[HSE06+D3(BJ)] Nb4Se7S (P3m1): volume per atom = 20 Å³ per atom
[PET-OMat-S (machine-learned potential)] MnZn2N3 (Cmc21) (remark: not the ground state): volume per atom = 11 Å³ per atom
[MACE-MPA-0 (machine-learned potential)] WAu3 (Fm-3m): volume per atom = 17 Å³ per atom
[PBEsol] NaAgInGaTe4 (I-4): volume per atom = 33 Å³ per atom
[HISS] Ru6Ge2Si (P-62m): volume per atom = 13 Å³ per atom
[PBEsol] MgLaPtIn3 (Pmma): volume per atom = 23 Å³ per atom
[PBEsol] FeRhAs2 (Pmn21): volume per atom = 14 Å³ per atom
[SevenNet-l3i5 (machine-learned potential)] Cu2ZnAl2 (Pmmn): volume per atom = 15 Å³ per atom
[HSE06] ZrO2 (Pca21): volume per atom = 11 Å³ per atom [observed: volume = 11.28 Å³/atom (diffraction)]
[PET-MAD-S 1.6 (machine-learned potential)] In3S4 (Fd-3m): volume per atom = 24 Å³ per atom [observed: volume = 22.02 Å³/atom (diffraction)]
[MACE-MPA-0 (machine-learned potential)] DyAgSi (P-62m): volume per atom = 20 Å³ per atom
[PBEsol] Zr2CuSi4 (Cmcm): volume per atom = 16 Å³ per atom